Simulation summary

RPA@r²SCAN predicts that TaNbNi2Ga2 (P-4m2) has an energy of mixing from TaNiGa and NbNiGa in the F-43m structure of 8.238 meV/atom.
PBEsol gives K2CdPbO4 (P2/m) an energy of formation of -1.26 eV/atom.
r²SCAN+D3(BJ) gives SrZnC<sub>2</sub>O<sub>6</sub> (R-3, #148) (remark: without LO-TO splitting) a top optical phonon of 1426 cm-1.
Tersoff (force field) gives SiC (P3m1) a volume of 10.1 Å³/atom. In the lab, SiC (R3m) shows a volume of 10.35 Å³/atom (diffraction).
LDA gives ZrSe (P6<sub>3</sub>/mmc, #194) a density of states within about 0.4 eV of the Fermi level of 0.381 states/eV per atom and an energy relative to the P-6m2 structure of 62.99 meV/atom.
r2SCAN predicts that Cs<sub>2</sub>N<sub>3</sub>I (P4/mbm, #127) has a volume of 30.6 Å³/atom.
LDA predicts that Ru<sub>2</sub>Ir (P-6m2, #187) (remark: doubtful: it includes the strain energy of another functional's geometry) has an energy of formation of -0.01 eV/atom.
optB86b-vdW gives HfAlSe (P4/nmm, #129) (same cell size and shape as HfGaSe) a density of states within about 0.2 eV of the Fermi level of 0.446 states/eV per atom.
PBEsol predicts that Sr<sub>3</sub>Sc<sub>2</sub>O<sub>6</sub> (I4/mmm, #139) (remark: without LO-TO splitting) has a top optical phonon of 675 cm-1.
LDA gives KLiZnTe<sub>2</sub> (I-4m2, #119) a computed band gap of 1.37 eV.
GLLB-SC gives β-gallium(III) nitride (uniaxially strained by +1.5% along [111]) a computed smallest direct gap of 2.794 eV. Experimentally, unstrained GaN (F-43m) has a band gap of 3.28 eV.
PBEsol predicts that Nb10MnRe (I4/mmm) has a density of states within about 0.4 eV of the Fermi level of 0.945 states/eV per atom, a shear modulus (Hill average) of 59.56 GPa, a Young's modulus (Hill average) of 162.8 GPa, a highest zone-centre vibration of the computed cell of 252.2 cm⁻¹, an energy of mixing from Nb5Mn and Nb5Re in the P4/mmm structure of 3.468 meV/atom and a Poisson's ratio (Hill average) of 0.367.
PBEsol+DMFT gives TaVIn (Imma, #74) a largest lasting moment of a d shell in the paramagnet of 0.326 μB, a largest instantaneous moment of a d shell of 1.951 μB and a mass enhancement of the quasiparticles of 1.224.
PBEsol gives scandium sesquiselenide (Sc<sub>2</sub>Se<sub>3</sub>) (Immm, #71) a shear modulus (Hill average) of 33.75 GPa, a Young's modulus (Hill average) of 82.63 GPa, a Poisson's ratio (Hill average) of 0.224, a longitudinal speed of sound in a polycrystal of 4.538 km/s and a transverse speed of sound in a polycrystal of 2.706 km/s.
SCAN+rVV10 predicts that MgAu<sub>2</sub>Al (P4/mmm, #123) has a volume of 16.1 Å³/atom.
SevenNet-0 (machine-learned potential) gives Cd<sub>2</sub>Fe<sub>3</sub>Si (R-3m, #166) (+2.4% (0001) biaxial strain, out-of-plane dimension fixed) (remark: without LO-TO splitting) a top optical phonon of 372 cm-1.